When Sn4SbTe7 [P-3m1, No. 164] is calculated with the Boltzmann equation for a metal (r2SCAN, scaled by Ziman's formula, with PBEsol's spin-orbit correction), the phonon-limited resistivity at 77 K by Ziman's formula in r2SCAN, with any correction for spin-orbit coupling is 36.79 μΩ cm.
When Sc2OsPb [Fm-3m, No. 225] is calculated with r2SCAN, the net moment is 0.00 μB per atom.
When silver bismuth telluride [R-3m, No. 166] is calculated with Meep, on r2SCAN+rVV10, the wire-grid extinction ratio at 248 nm is 5.8 dB and the wire-grid transmittance at 248 nm is 33 %.
When ZrGeO3 [R-3, No. 148] is calculated with perturbation theory (r2SCAN), the electronic permittivity, as AMSET was given it is 4.6.
When BaHgS2 [Pmc21] is calculated with r2SCANh, the energy of formation is -1.42 eV per atom.
When KZn4Sb3O12 [R3, No. 146] (temperature: 300, mass of: K, mass: 156.0) is calculated with Boltzmann equation in r2SCAN, with K's mass set to 156, the mean lattice thermal conductivity at 300 K by the Boltzmann equation in r2SCAN, with one element's mass changed is 3.29 W/(m K), the lattice thermal conductivity in its best direction at 300 K by the Boltzmann equation in r2SCAN, with one element's mass changed is 3.46 W/(m K), the lattice thermal conductivity in its worst direction at 300 K by the Boltzmann equation in r2SCAN, with one element's mass changed is 3.20 W/(m K), the ratio of the best direction's lattice thermal conductivity to the worst's at 300 K by the Boltzmann equation in r2SCAN, with one element's mass changed is 1.08, the mean lattice thermal conductivity with one isotope of each element at 300 K by the Boltzmann equation in r2SCAN, with one element's mass changed is 3.33 W/(m K) and the mean width of the phonons, as a share of their frequency, at 300 K by the Boltzmann equation in r2SCAN, with one element's mass changed is 1.47 %.
We ran Boltzmann equation in r2SCAN on TlCu2Se3 [Cc, No. 9] (remark: without scattering by electrons; metallic, and in good metals electrons carry most of the heat; the lattice part leaves out scattering by electrons, so may be too high) and found that its ratio of the best direction's lattice thermal conductivity to the worst's at 300 K by the Boltzmann equation in r2SCAN is 1.12, its lattice thermal conductivity in its worst direction at 300 K by the Boltzmann equation in r2SCAN is 3.94 W/(m K), its mean lattice thermal conductivity at 300 K by the Boltzmann equation in r2SCAN is 4.25 W/(m K) and its mean lattice thermal conductivity in r2SCAN at 300 K in grains of 20 nm is 1.06 W/(m K).
We ran HSE06 on TlBS3 [P21/c] and found that its calculated band gap is 2.58 eV.
When Sc10Ge3Sb3 [P-62m, No. 189] is calculated with the Boltzmann equation for a metal (r2SCAN, scaled by Ziman's formula, with PBEsol's spin-orbit correction), the phonon-limited resistivity at 77 K by Ziman's formula in r2SCAN, with any correction for spin-orbit coupling is 10.43 μΩ cm.
We ran r2SCAN on wurtz-kesterite Li2ZnSnSe4 and found that its calculated band gap is 2.07 eV. In experiments on Li2ZnSnSe4 (Pc), the band gap is 2.0 eV (monoclinic).
We ran r2SCAN on delafossite silver indium oxide(01-15) [R-3m, No. 166] and found that its surface energy is 1.01 J/m².
When stannite CuZn2GaSe4 [I-42m] is calculated with PBEsol, with HSE06's band energies, the acoustic phonons' share of the electrons' resistance, to the nearest 5% is 0.00 %, the momentum relaxation time of electrons is 95 fs, the electron mobility from full matrix elements, along the best axis is 1300 cm²/(V s), the size of the Seebeck coefficient with 10¹⁸ electrons per cm³, by that model is 210 μV/K, the electrons' density-of-states mass on HSE06's bands is 0.13 mₑ and the acoustic phonons' share of the holes' resistance, to the nearest 5% is 5 %.
When TiSn2O4 [P42/mbc] (temperature: 300) is calculated with r2SCAN, the lattice thermal conductivity along c at 300 K by the Boltzmann equation in r2SCAN is 5.68 W/(m K).
We ran PBEsol, harmonic on perovskite KZnF3 [Pm-3m] (element: F) and found that its root-mean-square displacement of F along one axis at 298 K by PBEsol is 0.138 Å.
When Th5CoSb3 [P63/mcm, No. 193] is calculated with r2SCAN+rVV10, the shear modulus is 38 GPa and the Young's modulus is 100 GPa.
We ran r2SCAN on Sc2AlB2 [P-6m2, No. 187] and found that its spin polarisation of the current, negative for the minority spin is 0.00 %, its lowest plasma frequency of any direction is 3.62 eV, its highest plasma frequency of any direction is 6.05 eV, its resistivity times mean free path is 9.3 10⁻¹⁶ Ω m², its resistivity times mean free path, along the best axis is 7.4 10⁻¹⁶ Ω m² and its resistivity times mean free path, along the worst axis is 18.8 10⁻¹⁶ Ω m².
We ran HSE06+D3 on SrI2 [Pbca] and found that its calculated least direct gap is 4.85 eV, its density is 4.82 g/cm³ and its energy above competing phases is -695 meV/atom. In experiments on it, the density is 4.55 g/cm³.
We ran r2SCAN, harmonic on SrPbO2 [C2/c, No. 15] and found that its lowest optical phonon at Γ (negative if imaginary) by r2SCAN is 53 cm⁻¹, its highest phonon at Γ without the LO shift by r2SCAN is 380 cm⁻¹, its lowest phonon among the waves that double the cell (negative if imaginary) by r2SCAN is -22 cm⁻¹, its most imaginary phonon (negative, or 0 if there is none) by r2SCAN is -22 cm⁻¹ and its top of the phonon spectrum by r2SCAN is 500 cm⁻¹.
We ran optB86b-vdW on Sn3S2Br2 [C2/m, No. 12] and found that its volume is 28.4 Å³ per atom.
When antiperovskite Lu3AlC [Pm-3m, No. 221] is calculated with first-order quasi-harmonic phonons in HSE06 (with r2SCAN's k-mesh correction), the volume at 300 K with vibrations by HSE06 is 21.61 Å³ per atom and the share of the positive part of the expansion at 300 K that modes with a negative Grüneisen parameter cancel, by HSE06 is 0.00 %.
We ran r2SCAN+rVV10 on CuNiS2 [P3m1] and found that its density is 5.08 g/cm³, its energy above competing phases is 82 meV/atom, its cohesive energy is 4.12 eV/atom and its states at Fermi level is 0.55 per eV per atom.
We ran r2SCAN on kappa-Zr9W4Fe and found that its shear modulus is 42 GPa and its Young's modulus is 113 GPa.
When ScZr3N4 [Pm-3m] is calculated with PBEsol, the shear modulus is 171 GPa and the Young's modulus is 421 GPa.
When rubidium tetraperoxoniobate [I-42m, No. 121] is calculated with r2SCAN, the electronic permittivity by r2SCAN is 2.67.
When Na3MoO3F3 [R3, No. 146] is calculated with r2SCAN, the volume is 13.1 Å³ per atom. When it is measured, the volume is 13.31 Å³/atom (diffraction).
When CdIn2SiAs4 [I-42m, No. 121] is calculated with HSE06+D3, the volume is 25.1 Å³ per atom.
When BiSbTeSe2 [R3m, No. 160] is calculated with r2SCAN, the volume is 31.2 Å³ per atom.
When Y2In3 [Fdd2, No. 43] is calculated with r2SCAN, the net moment is 0.00 μB per atom.
We ran PBEsol on Ti5CuGa3 [P63/mcm, No. 193] and found that its energy of formation is -0.40 eV per atom.
When BaAlBO4 [R3] is calculated with HSE06, the energy of formation is -2.96 eV per atom.
We ran r2SCAN on cation-ordered orthorhombic zinc titanium nitride and found that its lattice thermal conductivity in its best direction at 300 K by the Boltzmann equation in r2SCAN is 24.95 W/(m K).
We ran r2SCAN+U with the gap of HSE06, with independent particles on Pb3CrO6 [Cmc21] and found that its film's extinction coefficient k at 248 nm is 0.81 and its film's refractive index n at 248 nm is 2.36.